{"formula": "Zn2HgMg2O5", "sg": "No. 160", "xc": "r2SCAN+D3(BJ)", "volume [Å³/atom]": 12.6}
{"formula": "Mg5CaP4", "sg": "No. 164", "case": "+0.8% biaxial strain in the (0001) plane", "xc": "SevenNet-l3i5+D3(BJ) (machine-learned potential)", "lowest optical phonon at the zone centre (negative if imaginary) [cm⁻¹]": 84.79}
{"formula": "β-TaNO", "xc": "PBEsol", "density [g/cm³]": 11.02, "mean distance to the nearest neighbour [Å]": 2.023, "lattice constant a [Å]": 4.958, "lattice constant b [Å]": 5.028, "lattice constant c [Å]": 5.178, "β of the conventional cell [°]": 99.82, "measured": "a = 4.967, b = 5.035, c = 5.183 Å (baddeleyite (monoclinic), 300 K, powder XRD, on the paper's own axes)"}
{"formula": "Ca2P2O7", "sg": "No. 12", "xc": "r2SCAN", "lowest optical phonon at the zone centre (negative if imaginary) [cm⁻¹]": 90.65}
{"formula": "NbO", "sg": "No. 221", "case": "+1% uniaxial strain along [111]", "xc": "PBEsol", "volume [Å³/atom]": 12.3, "measured": "unstrained NbO (Pm-3m): volume 12.44 Å³/atom (diffraction)"}
{"formula": "CsCl-type PdMn", "case": "-1% biaxial strain in the (110) plane", "xc": "mBEEF", "remark": "not the ground state", "density of states within about 0.2 eV of the Fermi level [states/eV per atom]": 0.507, "spin polarisation near the Fermi level [%]": -39.85, "largest spin moment on one atom [μB]": 4.218, "measured": "unstrained PdMn (P4/mmm): ordered moment 4.4 μB (for Mn, neutron diffraction)"}
{"formula": "Ca3Cu2Zn2P4", "sg": "P-3m1", "case": "-4.5% uniaxial strain along [0001]", "xc": "PBEsol", "volume [Å³/atom]": 17.6, "measured": "unstrained Ca3Cu2Zn2P4 (P-3m1): volume 18.71 Å³/atom (diffraction)"}
{"formula": "ordered Zr0.5Ti0.5Si2", "sg": "No. 12", "xc": "PBEsol", "volume [Å³/atom]": 15.0}
{"formula": "NH4At", "sg": "No. 44", "xc": "r2SCAN+D3(BJ)", "calculated smallest direct gap [eV]": 3.472}
{"formula": "AuS", "sg": "No. 12", "case": "-2.25% biaxial strain in the (100) plane", "xc": "rev-vdW-DF2", "energy relative to the unstrained cell [meV/atom]": 5.131, "mean in-plane stress, positive in tension [GPa]": -1.665}
{"formula": "PdRh", "sg": "No. 166", "xc": "r2SCAN", "resistivity times mean free path, ρλ (in the basal plane) [10⁻¹⁶ Ω m²]": 4.232, "resistivity times mean free path, ρλ (along c) [10⁻¹⁶ Ω m²]": 4.244}
{"formula": "NbWGe2Si2", "sg": "No. 8", "xc": "r2SCAN", "calculated band gap [eV]": 0.00}